Simulation summary

* HgPb2Sn (space group Cm, monoclinic), at 1.5 GPa: DFT-r2SCAN cell volume per atom 27.8 Å³ per atom
* Sn2GeTe3 (space group P-3m1, trigonal), uniaxial strain ε = +1.2% along [1-100]: DFT (LDA) average transverse strain -0.418 %
* ordered Sn0.25Ge0.75Se0.5S0.5 (space group Pm, monoclinic), ε_biax = -1.5% in the (001) plane: PW91 harmonic mean of the directional hole effective masses 0.348 mₑ
* SrPb2Zr2Nb2O12 (space group R-3m): DFT-PBE theoretical band gap 2.28 eV
* Fe4Ni (space group I4/mmm): DFT-PBEsol cell volume per atom 11.1 Å³ per atom
* rhombohedral WS2, at 1 GPa: optB88-vdW (remark: without LO-TO splitting) highest Γ-point phonon frequency 422 cm⁻¹ [observed: WS2 (P63/mmc): highest zone-centre phonon 438 cm⁻¹ (at 300 K, by infrared reflectance, on a pressed pellet)]
* ordered CoPdGe0.5Si1.5 (space group Pm, monoclinic): DFT-PBEsol Pd-site bond length averaged over the 10 nearest neighbours 2.630 Å
* 2H-WSe2 (space group P63/mmc), -1.6% uniaxial strain along [1-100]: vdW-DF-cx lowest zone-center optical phonon frequency (negative if imaginary) 20.97 cm⁻¹
* CaEuAl8 (space group Cmmm, orthorhombic): AM05 largest on-site spin moment 6.686 Bohr magnetons
* rhombohedral BaTiO3 (space group R3m), -3% biaxial strain in the (0001) plane: DFT-HSE06 theoretical minimum direct band gap 4.103 eV [observed: unstrained BaTiO3 (tetragonal, P4mm): smallest direct gap 3.13 eV (single crystal, 298 K, from k^2 extrapolation, optical absorption edge)]
* Nb3CN2 (space group C2/m, monoclinic), ε_biax = -2.25% in the (001) plane: DFT-PBEsol lattice parameter a 10.10 Å, unit cell dimension b 3.042 Å, unit-cell edge length c 8.864 Å, density ρ 8.467 g/cm^3, mean distance to the closest neighbouring atom 2.159 Å, d_min(C–first shell) 2.144 Å
* zinc-blende SiGe (space group F-43m): SevenNet-l3i5 (machine-learned potential) compression modulus 79 GPa
* AuBe (space group Pm-3m, cubic): DFT-PBEsol cell volume per atom 12.7 Å³ per atom [observed: AuBe (P213): volume 12.71 Å³/atom (diffraction)]
* CdCl2 (space group Fm-3m): PBEsol+D3(BJ) (remark: doubtful: it includes the strain energy of another functional's geometry) E − E(R-3m) 185.8 meV per atom
* MoW2S9 (space group Cmmm, orthorhombic): DFT-r2SCAN cell volume per atom 27.6 Å³ per atom
* Cs2GeI6 (space group Fm-3m, cubic): DFT-r2SCAN cell volume per atom 43.8 Å³ per atom